Computed values

BN, free-standing 2D crystal, uniaxially strained by -1.2% along a shortest lattice vector by non-SCC DFTB+LJ (tight binding) (remark: without LO-TO splitting) => maximum zone-center phonon frequency (no LO-TO splitting) 1487 cm^-1
V2Se3S, free-standing 2D crystal by PBE => average nearest-neighbor distance 2.440 Å, thickness between the outermost atoms 3.210 Å, lattice constant a 6.622 Å, average of the 6 shortest interatomic distances from the V site 2.464 Å
Mg4Sn3SiAs8 [P3m1] by PBE => calculated electronic band gap 0.0 eV
CaZn3O4 [R3m], under uniaxial strain of -2.4% in the [11-20] direction by rigid-ion Morse (force field) => volume 12 A^3/atom
2H-SiC, under uniaxial strain of -0.5% in the [0001] direction by MACE-MPA-0+D3(BJ) (machine-learned potential) => volume 10 A^3/atom [lab value: unstrained SiC (P63mc): volume 10.34 Å³/atom (diffraction)]
Ca2Br3I [P-6m2] by SevenNet-0 (machine-learned potential) => bulk elastic modulus 22 GPa
ScIn2P2As [P-6m2] by r2SCAN+D3(BJ) => calculated electronic band gap 0.0 eV
wurtzite BeTe [P63mc], -1.5% biaxial strain in the (0001) plane by PET-OMat-S (machine-learned potential) => strain energy per atom 4.544 meV atom⁻¹, average in-plane stress (tensile positive) -2.221 GPa
As2S3, free-standing 2D crystal, -1% in-plane uniaxial strain perpendicular to the shortest lattice vector by HSE06@PBE => calculated electronic band gap 2.8 eV
TiSiC2 [P63mc] by AM05+SOC (remark: doubtful: it includes the strain energy of another functional's geometry) => formation energy per atom -0.1 eV/atom
Pd3Fe [Fm-3m] by MACE-MPA-0 (machine-learned potential) (remark: without LO-TO splitting) => maximum zone-center phonon frequency (no LO-TO splitting) 183 cm^-1
Ga5InN6 [R3] by MACE-MPA-0 (machine-learned potential) => lowest optical-branch frequency at the BZ center (negative for an imaginary mode) 122.4 cm^-1
Ba2MgIrO6 [Fm-3m] by PW91 (remark: doubtful) => density of electronic states g(E) within roughly 0.2 eV on either side of the Fermi level 0.314 states/eV per atom, DOS spin polarization near EF 23.40 %
Mn3NiN [P4/mmm], under uniaxial strain of -1% in the [110] direction by PBEsol => lattice constant a 3.681 Å, c lattice constant 3.736 Å, ρ 7.792 g/cc, average nearest-neighbor distance 1.995 Å, shortest N–neighbor distance in the first coordination shell 1.840 Å, longest N–neighbour distance in the first coordination sphere 1.868 Å
Cd4HgS5 [Imm2], +3% biaxial strain in (001), no Poisson relaxation by LDA => average electron effective mass 0.05 m_0
cubic perovskite BaTiO3, +2% biaxial strain in (001), no Poisson relaxation by rigid-ion Morse (force field) => strain energy per atom 10.68 meV atom⁻¹, average in-plane stress (tensile positive) 6.321 GPa
monoclinic K2SnCl6 by MACE-MPA-0 (machine-learned potential) => formation energy per atom -1.6 eV/atom [lab value: K2SnCl6 (Fm-3m): formation enthalpy -1477 kJ/mol (298 K)]
PbSnSTe [Pmmn], under uniaxial strain of -1.2% in the [001] direction by PET-OMat-S (machine-learned potential) => volume 30 A^3/atom
Ga5AlP6 [P31m] by SCAN => average electron effective mass 0.29 m_0
Y2Ge2Te5 [P-3m1], 43% unlike-species pairs, P-3m1 ordering by PET-MAD-S 1.6 (machine-learned potential) (remark: doubtful: it includes the strain energy of another functional's geometry) => formation energy per atom -0.9 eV/atom
MgCuO2 [P4mm] by rev-vdW-DF2 => lattice constant a 3.903 Å, ρ 3.796 g/cc, average nearest-neighbor distance 1.962 Å
W4SSe7 [P3m1] by GFN1-xTB (tight binding) => volume 19 A^3/atom
Fe2Co3Pt3 [P-4m2], -1.6% (001) biaxial strain by PBE => perpendicular strain ε⊥ along the (001) normal 1.806 %
Tl2Ga2Se3Te [P3m1] by HSE06 => calculated electronic band gap 0.2 eV
Cs2RbInF6 [Fm-3m], -4.5% uniaxial strain along [111] by PET-OMat-S (machine-learned potential) => volume 22 A^3/atom
MnZn5O6 [P3m1], under uniaxial strain of -1.5% in the [11-20] direction by PBE => lattice constant a 3.311 Å, c lattice constant 16.06 Å, ρ 5.262 g/cc, average nearest-neighbor distance 2.007 Å, shortest Mn–neighbor distance in the first coordination shell 2.033 Å, longest Mn–neighbour distance in the first coordination sphere 2.041 Å
NaHgAs [P4/nmm] by SevenNet-0 (machine-learned potential) (remark: doubtful: it relaxed to a cell whose proportions differ from the given one's by over 8%) => volume 26 A^3/atom
NbTaN2 [P-3m1] by r2SCAN => density of electronic states g(E) within roughly 0.2 eV on either side of the Fermi level 0.249 states/eV per atom, Fermi velocity averaged over the Fermi surface 4.602 10⁵ m/s
Hf2Si3C4Ge [R3m] by rev-vdW-DF2 => ρ 6.833 g/cc, average nearest-neighbor distance 2.006 Å, lattice constant a 3.176 Å, c lattice constant 46.89 Å, average distance from the Hf site to its first coordination shell 2.131 Å
ZrSiO4 [P-3m1] by PBEsol => volume 22 A^3/atom [lab value: ZrSiO4 (I41/amd): volume 10.91 Å³/atom (diffraction)]
AlGa2P3 [Cc] by LDA => average of the 4 shortest interatomic distances from the Al site 2.348 Å
Sr2HfMnO6 [P4/mmm], uniaxial ε_[001] = -3%, ε⊥ = 0 by PBE (remark: not the ground state) => largest local magnetic moment (spin contribution) 2.701 μ_B, uniaxial normal stress (compression negative) -11.63 GPa